Simulation summary

monoclinic InZnNi4 in #12
functional: DFT-r2SCAN
Im ε_inter at ħω = 3 eV: 8.3
Im ε_inter at ħω = 5 eV: 9.8

oP10-CrB4
functional: DFT-r2SCAN
bulk modulus K: 282 GPa
observed: bulk modulus 232 GPa